[PBE] trigonal Ga1 In5 P6 (P31m, No. 157) (remark: without LO-TO splitting): maximum zone-center phonon frequency (no LO-TO splitting) = 332 cm^-1
[PBEsol] monoclinic Pd1 Pt3 Si4 (Pm, No. 6), (100) plane strained biaxially by +1.2%: cell parameter a = 5.515 Å, lattice constant b = 3.609 Å, c lattice constant = 6.030 Å, density ρ = 11.12 g/cm³, mean nearest-neighbour (NN) spacing = 2.424 Å, smallest first-neighbour distance of palladium = 2.423 Å
[WC] tetragonal Mo1 S6 V2 (P42/mnm, No. 136), at p = 10 GPa: average DOS within approximately ±0.4 eV of the Fermi level = 0.654 states/eV per atom
[optB88-vdW] rhombohedral Al1 Ir1 Ni1 Pt1 (R3m, No. 160): average DOS within approximately ±0.2 eV of the Fermi level = 0.974 states/eV per atom
[PBE] ScYAlN3 (I4mm): density ρ = 4.676 g/cm³, mean nearest-neighbour (NN) spacing = 2.069 Å, cell parameter a = 3.267 Å, c lattice constant = 13.50 Å, mean bond length between the Y site and its 6 nearest neighbours = 2.335 Å
[r2SCAN] LaScIr4 (F-43m): average DOS within approximately ±0.2 eV of the Fermi level = 0.557 states/eV per atom
[PBEsol] dolomite CaMgC2O6 (R-3, No. 148), -3.6% equibiaxial strain in (0001), other strain components zero: strain energy E_s = 27.60 meV per atom, average in-plane normal stress (+ tensile, − compressive) = -11.94 GPa
[HSE06@PBE] orthorhombic Ag1 Te1 Tl1 (Pnma, No. 62): theoretical smallest direct gap = 1.206 eV
[LDA] cubic PbHfO3 (Pm-3m): volume = 13.6 Å3/atom; vs experiment: PbHfO3 (Pbam): volume = 13.97 Å³/atom (diffraction)
[MACE-MPA-0 (machine-learned potential)] rhombohedral Lu1 O3 Sc1 (R-3c, No. 167): volume = 13.5 Å3/atom
[PBEsol] monoclinic ordered In0.375Al0.625As (Cm, No. 8), in the In3Al5P8 lattice: theoretical smallest direct gap = 1.171 eV
[PBE+D3(BJ)] cubic Hg1 Li1 Mg2 (Fm-3m, No. 225): average DOS within approximately ±0.2 eV of the Fermi level = 0.248 states/eV per atom, avg. Fermi velocity v_F = 11.21 10⁵ m/s
[PBEsol] orthorhombic B2 F8 Li1 Na1 (Amm2, No. 38), (010) plane strained biaxially by -1%: theoretical smallest direct gap = 8.438 eV
[PET-OMat-S (machine-learned potential)] Co2AgSn (Fm-3m) (remark: not the ground state): formation energy = 0.20 eV per atom
[PBEsol] rhombohedral ordered Sc0.6Ga0.4N (R-3m, No. 166), in the Sc3In2N5 lattice: theoretical E_g = 0.54 eV
[PBE] HfZrSi2 (Pmn21): average DOS within approximately ±0.4 eV of the Fermi level = 0.290 states/eV per atom
[PET-OMat-S (machine-learned potential)] monoclinic Li2 Mn3 O8 V1 (C2/m, No. 12): G_Hill = 54.34 GPa, Young's modulus (Voigt–Reuss–Hill average) = 140.2 GPa, Poisson's ratio (Voigt–Reuss–Hill average) = 0.290, aggregate compressional wave velocity V_P = 6.808 km s⁻¹, polycrystalline shear wave velocity = 3.703 km s⁻¹, θ_D from the mean sound velocity = 558.1 K
[PBEsol] orthorhombic ordered W0.5Mo0.5N (Imm2, No. 44), uniaxial ε_[100] = +1%, ε_⊥ = 0: strain energy E_s = 1.853 meV per atom, uniaxial stress (+ tensile, − compressive) = 6.293 GPa
[MS2] rhombohedral ordered Sc0.5Ga0.5N (R-3m, No. 166): theoretical E_g = 1.78 eV
[CHGNet 0.3.0+D3(BJ) (machine-learned potential)] Sc2InN3 (P-3m1), +2% uniaxial strain along [0001]: strain energy E_s = 2.110 meV per atom, uniaxial stress (+ tensile, − compressive) = 2.931 GPa
[PBE] hexagonal In2 Mg1 O6 Si1 (P-6m2, No. 187): density ρ = 5.315 g/cm³, mean nearest-neighbour (NN) spacing = 1.925 Å, cell parameter a = 3.413 Å, c lattice constant = 11.71 Å, mean bond length between the Si site and its 5 nearest neighbours = 1.846 Å
[optB86b-vdW] tetragonal Al2 Pt1 (I4/mcm, No. 140), in the Al2Cu lattice: average DOS within approximately ±0.4 eV of the Fermi level = 0.324 states/eV per atom
[WC] tetragonal Ba2 Hf1 O6 Pb1 (P4/mmm, No. 123) (remark: doubtful): directional harmonic mean hole mass ⟨1/m_h*⟩⁻¹ = 1.171 m_0
[SevenNet-0 (machine-learned potential)] tetragonal Al1 Co1 Nb1 Ru1 (P4mm, No. 99) (remark: doubtful: it relaxed to a cell whose proportions differ from the given one's by over 8%): wavenumber of the lowest-lying optical phonon at the Brillouin zone centre (negative if imaginary) = 88.49 cm^-1